Calculated properties

DFT-r2SCAN gives the (111) surface of Sn2OsCoNb2 [#122] a surface energy σ of 1.94 J/m2.
DFT-r2SCAN predicts that Hf3AsN3 [#160] has a volume per atom of 14.1 Å³/atom.
r2SCAN+U gives a neutral O vacancy in CoTi4(PO4)6 [R-3] (O-rich) a defect formation energy of 4.57 eV.
r2SCAN+rVV10 gives CsNaAgSb [P-3m1] a magnetic moment of 0.00 Bohr magnetons per atom.
DFT-HSE06 gives Ba16Sr7HgU8O48 [I4/mmm] a magnetic moment of 0.00 Bohr magnetons per atom.
r2SCAN+rVV10 predicts that ZnCs2GeTe4 [#121] has a ρ_calc of 5.22 g/cm³ and a cohesion energy of 2.90 eV/atom.
a learned potential, on slabs that it relaxed and DFT didn't predicts that NaSiB3 [#166] has an average surface energy of the equilibrium crystal shape from slabs relaxed with a machine-learned potential rather than DFT of 1.71 J/m2, an area fraction of the dominant facet family in the Wulff shape (MLIP-relaxed slabs, no DFT relaxation) of 40 %, a flatness of the equilibrium crystal shape from slabs relaxed with a machine-learning potential rather than DFT of 1.39, an equilibrium morphology elongation (slabs optimised with an ML potential, not with DFT) of 1 and an equilibrium morphology sphericity (slabs optimised by ML potential, not by DFT) of 0.90.
Measurements on CaTe (Fm-3m) find an optical gap of 4.1 eV. DFT-HSE06 predicts that CaTe [P63/mmc] has a calculated smallest direct gap of 2.85 eV and a calculated SOC-corrected band gap of 2.12 eV.